Calculated properties

Formula; Space group; Method; Result; measured
rhombohedral Al1 Mn15 O24; R-3, #148; r2SCAN+U; "largest atomic moment 3.41 μB; magnetisation 1.67 T; lead of parallel spins over the best other order 13 meV per magnetic atom"; -
CsCl-type BaS; -; r2SCAN+rVV10; volume 27.7 Å³/atom; BaS (Fm-3m): volume 32.58 Å³/atom (diffraction)